Th2NiBi2F2 (P-4m2) by DFT-r2SCAN → enthalpy of formation -1.83 eV atom⁻¹
KFeN (P4/nmm) by r2SCAN+rVV10 → volume 19.7 Å^3/atom
Cs$_3$P$_7$ (R32) by r2SCAN+rVV10 → D$_{calc}$ 3.02 g/cc, energy above the convex hull of competing phases 51 meV per atom, atomisation energy per atom 3.21 eV atom⁻¹
ordered Mg$_{0.5}$Zn$_{0.5}$Au (Fm-3m) by DFT-PBE → net spin moment 0.00 Bohr magnetons per atom
UNb$_4$N$_5$ (P6$_3$/mmc) by DFT-r2SCAN (remark: the magnetic order is undecided) → site magnetic moment (max.) 1.28 μB, saturation magnetization 0.19 T, absolute value of the spin polarization at E$_F$ 48 %, magnetic energy difference ΔE = E$_{other}$ − E$_{FM}$ (lowest-energy other order) 0.0 meV per magnetic atom
CoB2O4 (I-42d) by r2SCAN+U → enthalpy of formation -2.05 eV atom⁻¹
La3Rh10Ge5 (P-62m), no spin by DFT-r2SCAN → enthalpy of formation -0.77 eV atom⁻¹
K2UTcO6 (P4/mbm) by DFT-r2SCAN → volume 13.5 Å^3/atom
Ta2MoRh (Fm-3m) by the learned potential PET-MAD, at its own relaxed structure and not DFT's → atomic volume predicted by a machine-learning interatomic potential 16.11 Å^3/atom, energy of formation ΔE$_f$ from a machine-learned interatomic potential -0.381 eV atom⁻¹, MLIP-predicted energy above the convex hull of competing phases -81 meV per atom
CsCrSnS$_4$ (Pm) by r2SCAN+rVV10 → enthalpy of formation -1.02 eV atom⁻¹
NaHSe (Cc) by r2SCAN, for its lowest face → surface energy 0.16 J/m2
BiSCl (bismuth thiochloride) (P3m1) by r2SCAN+D4 → volume 28.4 Å^3/atom; vs experiment: BiSCl (Pnma): volume 25.79 Å³/atom (diffraction)